Computed values

Cd1 Hf1 Mg1 Zn1 (Pmmm, #47) / GAM / volume: 20.0 Å³ per atom
Bi1 Sb3 Y4 (I4/mmm, #139) / MACE-MPA-0 (machine-learned potential) / volume: 30.5 Å³ per atom
Ag1 Cu9 (Pmmm, #47) / r2SCAN meta-GGA / volume: 12.1 Å³ per atom
Cs3 F1 O4 S1 (P-43m, #215) / r2SCAN meta-GGA / volume: 23.2 Å³ per atom
Pt1 Te1 (P63/mmc, #194) / DFT (PBEsol) / volume: 21.4 Å³ per atom; vs experimental value: volume = 19.93 Å³/atom (diffraction)
Ag3In (Fmmm) / DFT (PBEsol) / volume: 17.7 Å³ per atom; vs experimental value: Ag3In (Pm-3m): volume = 17.79 Å³/atom (diffraction)
Au4 Ba3 (Immm, #71) / DFT (PBEsol) / volume: 30.2 Å³ per atom
Cd2 Hg1 Te3 (Cmc21, #36) / Stillinger-Weber (force field) / volume: 33.9 Å³ per atom
Au4 Mo1 W1 (Amm2, #38) / DFT (PBEsol) / volume: 16.3 Å³ per atom
Ta1 Ti1 (P4/nmm, #129) / r2SCAN+SOC / volume: 17.6 Å³ per atom
Al1 Co2 Si1 (Fm-3m, #225) / r2SCAN meta-GGA / volume: 10.8 Å³ per atom
calcite lutetium borate / r2SCAN meta-GGA / volume: 11.3 Å³ per atom; vs experimental value: volume = 11.31 Å³/atom (diffraction)
Ga4 N3 P1 (R3m, #160) / PET-OMat-S (machine-learned potential) / volume: 13.7 Å³ per atom
Cd4 Hg1 Te5 (Cm, #8) / PET-OMat-S (machine-learned potential) / volume: 36.5 Å³ per atom
Al2 Ga5 In1 N2 P6 (Cm, #8) / PET-OMAD-S (machine-learned potential) / volume: 18.5 Å³ per atom
La6 Ru1 Te5 (C2/m, #12) / PET-OMat-S (machine-learned potential) / volume: 33.6 Å³ per atom